Calculated properties

With PET-OMat-S (machine-learned potential), we obtain for wurtzite BP (No. 186) an average volume per atom of 11.8 Å³/atom. Measurements on BP (F-43m) find a volume of 11.77 Å³/atom (diffraction).

Calculations on trigonal LuYO3 (No. 156) (on the lattice of LaYO3) with PBEsol (remark: without LO-TO splitting) yield a highest-frequency Γ mode without LO–TO splitting of 470 cm-1.

Calculations on ZrOS (F-43m) with r2SCAN (remark: doubtful: it includes the strain energy of another functional's geometry) yield an E_f of -2.08 eV atom⁻¹.

With r²SCANh, we obtain for rhombohedral AgHF2 (No. 166) (on the lattice of NaHF2) a computed E_gap of 2.67 eV.